Calculated properties

Q: What does PBEsol give for Au4Cu3Hg (space group I4/mmm)?
A: The average volume per atom is 15.3 Å3/atom.

Task: estimate the r2SCAN result for silicon dioxide (SiO2) (space group I4/m).
Answer: average volume per atom 9.4 Å3/atom
As measured, SiO2 (P3221) has a volume of 12.54 Å³/atom (diffraction).

Task: estimate the r2SCAN result for In (space group Immm).
Answer: average volume per atom 26.5 Å3/atom
When In (I4/mmm) is measured, the volume is 26.02 Å³/atom (diffraction).

Q: What does PBEsol give for Zn2GeSn3O6 (space group Cm)?
A: The average volume per atom is 16.2 Å3/atom.

Q: What does PBEsol give for CoNi4Fe3 (space group I4/mmm) (remark: doubtful)?
A: The average volume per atom is 10.7 Å3/atom.

Task: estimate the EAM (force field) result for Ti2W10Al3Cu (space group Fmm2) (ε_biax = +3% in the (001) plane).
Answer: average volume per atom 17.4 Å3/atom

Q: What does CHGNet 0.3.0 (machine-learned potential) give for Ti4WCu3 (space group P4/mmm) (ε_biax = -1.5% in the (100) plane)?
A: The average volume per atom is 14.8 Å3/atom.

Q: What does PBEsol give for RuAl2 (space group I4/mmm) (-0.5% [001] uniaxial strain)?
A: The average volume per atom is 13.6 Å3/atom.

Task: estimate the r2SCAN result for Mg5Zr3 (space group I4/mmm).
Answer: average volume per atom 22.1 Å3/atom

Q: What does LDA give for Ag2CuAl4 (space group R3m)?
A: The average volume per atom is 15.0 Å3/atom.

Q: What does PBEsol give for KSmO2 (space group R-3m)?
A: The average volume per atom is 16.6 Å3/atom.

Q: What does PBEsol give for CaYAg2Ga4 (space group Amm2) (-1.5% [100] uniaxial strain)?
A: The average volume per atom is 18.9 Å3/atom.

Task: estimate the vdW-DF-C09 result for dilithium molybdate (Li2MoO4) (space group Fd-3m).
Answer: average volume per atom 10.7 Å3/atom
Experimentally, Li2MoO4 (R-3) has a volume of 13.49 Å³/atom (150 K, diffraction).

Task: estimate the PET-OMat-S (machine-learned potential) result for FeMnPt3Ni (space group P4mm) (at a pressure of 2 GPa) (remark: not the ground state).
Answer: average volume per atom 13.9 Å3/atom

Task: estimate the r2SCAN result for LiAgAl2Sn2Se8 (space group Imm2) (+1.5% [001] uniaxial strain).
Answer: average volume per atom 23.7 Å3/atom

Q: What does PBEsol give for cobalt monosilicide (CoSi) (space group C2/m)?
A: The average volume per atom is 11.5 Å3/atom.

Task: estimate the HSE06 result for alpha-niobium dioxide (space group I4_1/a).
Answer: average volume per atom 11.6 Å3/atom
In experiments on it, the volume is 11.71 Å³/atom (diffraction).

Task: estimate the LDA result for Ni3AuIn2 (space group P6/mmm) (ε_biax = -1.6% in the (0001) plane).
Answer: average volume per atom 15.5 Å3/atom

Task: estimate the HISS result for Zn8AlGa (space group C2/m).
Answer: average volume per atom 15.3 Å3/atom

Q: What does PBEsol give for MgZn3SSe3 (space group P3m1)?
A: The average volume per atom is 22.5 Å3/atom.

Q: What does GAM give for Heusler NbCo2Al (space group Fm-3m) (at 4 GPa)?
A: The average volume per atom is 12.9 Å3/atom.

Q: What does r2SCAN give for niobium(IV) carbide (NbC) (space group P-6m2)?
A: The average volume per atom is 11.6 Å3/atom.
Measurements on NbC (Fm-3m) find a volume of 11.16 Å³/atom (diffraction).

Task: estimate the PBEsol result for Pd3InSn2 (space group P-6m2) (at a pressure of 4 GPa).
Answer: average volume per atom 19.4 Å3/atom

Q: What does PBEsol+D3 give for Ga2AlP3 (space group Cm) (at a pressure of 1 GPa)?
A: The average volume per atom is 20.1 Å3/atom.

Task: estimate the PET-MAD-S 1.6 (machine-learned potential) result for Sn6Ge5Si (space group P3m1).
Answer: average volume per atom 28.9 Å3/atom

Q: What does HSE06 give for TiSiGe (space group Amm2) (-1.5% biaxial strain in the (010) plane)?
A: The average volume per atom is 14.6 Å3/atom.

Q: What does HSE06 give for cadmium polonide (CdPo) (space group F-43m)?
A: The average volume per atom is 38.6 Å3/atom.
In the lab, it shows a volume of 37.01 Å³/atom (diffraction).

Q: What does MACE-MPA-0 (machine-learned potential) give for ErCoC (space group P4_2/mmc) (-1.6% [100] uniaxial strain)?
A: The average volume per atom is 14.5 Å3/atom.

Task: estimate the r2SCAN result for Y2ScInSb4 (space group I-4m2).
Answer: average volume per atom 29.0 Å3/atom

Q: What does HSE06 give for Co4Pt5In (space group P4/mmm) (remark: doubtful: the cell isn't fully relaxed)?
A: The average volume per atom is 14.6 Å3/atom.

Q: What does r2SCAN give for VWGe4 (space group C2/m) (ε_biax = -1.6% in the (100) plane)?
A: The average volume per atom is 14.4 Å3/atom.

Task: estimate the PET-OMAD-S (machine-learned potential) result for Ag2ZnAsSeS3 (space group Cm) (Cm order with 50% unlike pairs).
Answer: average volume per atom 22.3 Å3/atom